Simulation summary

Compound  Space group  System  measured  Theory  Remark  Result
LiCaMg₄Cr₄Si₅O₂₄As  C2, no. 5  -  -  r²SCAN+U  -  site magnetic moment (max.) 2.43 Bohr magnetons; saturation magnetisation μ_0M_s 0.00 T; energy of the lowest non-ferromagnetic order relative to the ferromagnetic state -1 meV per magnetic atom
Zn₂NiTi  Fm3̄m, no. 225  -  -  r2SCAN  -  formation energy -0.23 eV/atom
spinel MgLu₂S₄  -  -  volume 23.44 Å³/atom (diffraction)  r2SCAN  -  cell volume per atom 23.4 A^3/atom
PdSe₂O₅  C2/c, no. 15  -  -  r²SCAN+rVV10  -  formation energy -0.73 eV/atom
Ti₂Si₂AsTe  P4mm, no. 99  -  -  r2SCAN  -  modulus of rigidity 75 GPa; modulus of elasticity in tension 182 GPa
Pd₂Mn₅  Immm, no. 71  -  -  r2SCAN  -  modulus of rigidity 52 GPa; modulus of elasticity in tension 134 GPa
β-molybdenum monoboride  -  -  MoB (I41/amd): volume 10.23 Å³/atom (diffraction)  r2SCAN  -  cell volume per atom 10.3 A^3/atom
Mn₈Zn₈Mg₉O₂₅  I4/mmm, no. 139  -  -  r2SCAN  -  total magnetic moment per atom 0.00 Bohr magnetons per atom
CdCu₂Ge₃S₈  C2, no. 5  (112̄) face  -  r2SCAN  may be polar  surface energy γ 0.42 J m⁻²
In₂CuAsSe₂  I4̄m2, no. 119  -  -  the study of doping limits (r²SCAN+rVV10, against HSE06's band edges)  -  n-type doping limit below the CBM -0.46 eV; p-type pinning level E_pin − E_VBM 0.19 eV
BiBe₂Ni₄Co  P4/nmm, no. 129  -  -  r2SCAN  -  formation energy -0.14 eV/atom
Nb2CuZn2Al  C2/m  -  -  PBEsol  -  bulk modulus B 166 GPa
Ru₈Y₇Ca₈Sr₈AsO₄₈  P1, no. 1  -  -  r2SCAN  -  cell volume per atom 13.2 A^3/atom
CdAg₁₂Ca₅Te₁₂  P3̄1m, no. 162  -  -  HSEsol  -  total magnetic moment per atom 0.00 Bohr magnetons per atom
PbSr₃O₄  Fmm2, no. 42  -  -  HSE06  -  calculated electronic band gap 3.38 eV
Al₁₁Co₇  R3̄m, no. 166  -  -  r2SCAN  -  cell volume per atom 13.6 A^3/atom
ThTe₃O₈  Ia3̄, no. 206  -  -  HSE06  -  total magnetic moment per atom 0.00 Bohr magnetons per atom
GaGeSe₄  I4̄2m, no. 121  (110) face  -  r²SCAN+rVV10  -  surface energy γ 0.25 J m⁻²
BiSbO₃  P2₁2₁2, no. 18  -  -  r2SCAN  -  cell volume per atom 17.6 A^3/atom
KTa14Nb4Se4  P4/mmm  -  -  r2SCAN  -  ⟨γ⟩_Wulff 0.68 J m⁻²; relative area of the most exposed facet family in the Wulff construction 74 %; flatness of the equilibrium crystal shape 5.34; degree of elongation of the equilibrium particle shape 1; sphericity Ψ of the equilibrium particle shape 0.59; E_f of a 5 nm nanoparticle -0.203 eV/atom
Ag₂Mg₁₀La  Fmmm, no. 69  -  -  r2SCAN  -  modulus of rigidity 27 GPa; modulus of elasticity in tension 67 GPa
BiZrBa  I4/mmm, no. 139  -  -  r²SCAN+rVV10  -  total magnetic moment per atom 0.00 Bohr magnetons per atom
calcite-type FeBO3  R-3c  -  -  r2SCAN  -  total magnetic moment per atom 0.00 Bohr magnetons per atom
Y5V2O12  P-1  -  -  r²SCAN+U  -  cell volume per atom 12.7 A^3/atom